Compound & Symmetry & Case & measured & Theory & Remark & Result \\
\hline
RuPtNi2 & I-4m2 & - & - & MACE-MPA-0 (machine-learned potential) & - & bulk modulus B 255 GPa \\
GaAl$_{2}$PSb$_{2}$ & Imm2 & - & - & DFT (r2SCAN) & - & ΔH$_{f}$ -0.34 eV/atom \\
HfVZrCrN$_{4}$ & Pmm2 & - & - & PET-OMat-S (machine-learned potential) & - & V/N 10.5 A^3/atom \\
VSn & - & (10-11) film, about 8 Å thick, with In for the outermost Sn & - & DFT (r2SCAN) & doubtful & magnetization M 0.06 μB/atom \\
Ge$_{7}$S$_{3}$SeTe$_{3}$ & P1 & Al substitutional on Ge (next to 1 S and 2 Se), 1 of 14 replaced & - & hybrid DFT (HSE06) & doubtful: it relaxed to a cell whose proportions differ from the given one's by over 8% & computed width of the largest electronic gap close to E$_{F}$ 0.417 eV; computed energy gap between occupied and unoccupied states 0.000 eV \\
Hf$_{3}$ZrC$_{2}$N$_{2}$(11$\bar{2}$0) & R3m & 4.8 Å thin film & - & DFT (PBEsol) & - & γ$_{surf}$ 3.57 J/m2 \\
InSbSSe$_{2}$ & P3m1 & isolated sheet, 3L & - & DFT (LDA) & doubtful: so small a gap may close between the k-points & computed E$_{gap}$ 0.05 eV \\
InSn$_{3}$Se$_{4}$ & P4/mmm & neutral Sn antisite on the Se site (next to 1 In and 5 Sn), 32 atoms per supercell, pure elements as reference & - & optPBE-vdW & doubtful: it includes the strain energy of another functional's geometry & defect formation enthalpy ΔH$_{f}$ 1.82 eV \\
VRh & P4/mmm & - & a = 2.749, c = 3.595 Å (diffraction) & DFT (PBEsol) & - & a 2.699 Å; unit-cell parameter c 3.620 Å \\
thortveitite-type Sc$_{2}$Ge$_{2}$O$_{7}$ & C2/m & Cu substitutional on Ge, Cu doping level: 16.7% & - & DFT (r2SCAN) & - & total magnetic moment per cell 1 μB; maximum local spin moment 0.385 μB \\
Rb3KZn2SnPb & Pm & - & - & hybrid DFT (HSE06) & - & computed E$_{gap}$ 0.64 eV \\
CuIr$_{3}$In$_{8}$ & Pm$\bar{3}$m & - & - & PET-MAD-S 1.6 (machine-learned potential) & - & V/N 21.4 A^3/atom \\
Mg2Zn2Se3Te & Cm & (010) surface, 4.2 Å film & - & MS1 & - & ionization potential (IP) 6.12 eV \\
Ba2TaO4 & I4/mmm & (001) surface, 19.9 Å film & - & MGGAC & - & density of states N(E) averaged over approximately E$_{F}$ ± 0.2 eV 0.317 states/eV per atom \\
GeSb$_{4}$S$_{7}$ & P$\bar{3}$m1 & Ag substitutional on Ge, 1 of 4 replaced & - & DFT (LDA) & doubtful: it includes the strain energy of another functional's geometry & ΔE$_{sub}$ 0.60 eV \\
Cd$_{3}$ZnS$_{2}$Se$_{2}$ & Amm2 & neutral Se vacancy, 32 atoms per supercell, pure elements as reference & - & DFT (PBEsol) & - & defect formation enthalpy ΔH$_{f}$ 1.94 eV \\
Sb$_{2}$SeTe$_{2}$ & P2/m & isolated sheet, 2L & - & r²SCAN+D3(BJ) & - & cleaving energy 0.32 J/m2 \\
Nb$_{6}$SnSe$_{8}$ & P$\bar{3}$ & Cl substitutional on Se (6-fold site), 1 of 16 replaced & - & DFT (PBEsol) & - & a 9.917 Å; unit-cell parameter c 3.442 Å; average distance from the impurity site to the 6 nearest atoms 2.710 Å; volumetric strain based on volume per atom -0.032 % \\
Y$_{2}$AgGe$_{2}$ & P4/mbm & neutral Ge antisite on the Ag site, 30 atoms per supercell, pure elements as reference & - & DFT (PBEsol) & doubtful & defect formation enthalpy ΔH$_{f}$ -0.08 eV \\
In$_{2}$Se & Cmcm & - & - & SOGGA & - & density of states N(E) averaged over approximately E$_{F}$ ± 0.2 eV 0.277 states/eV per atom \\
CdGa$_{2}$Se$_{2}$Te$_{2}$ & P1 & neutral Ga vacancy (site 2 of 2), periodic cell with 35 atoms & - & SOGGA & - & total magnetic moment per cell 0.999 μB; maximum local spin moment 0.262 μB \\
HfZr$_{5}$In$_{6}$ & Immm & Sc substitutional on Zr (site 3 of 3), 1 of 15 replaced & - & DFT (r2SCAN) & - & ΔE$_{sub}$ -0.10 eV \\
Mn$_{2}$AlSi(110) & P4/mmm & 4.1 Å thin film & - & DFT (r2SCAN) & - & γ$_{surf}$ 1.08 J/m2 \\
CdSnS$_{2}$ & P4/mmm & neutral interstitial H, periodic cell with 32 atoms & - & r²SCAN+D3(BJ) & - & maximum atomic displacement in the host lattice 0.734 Å \\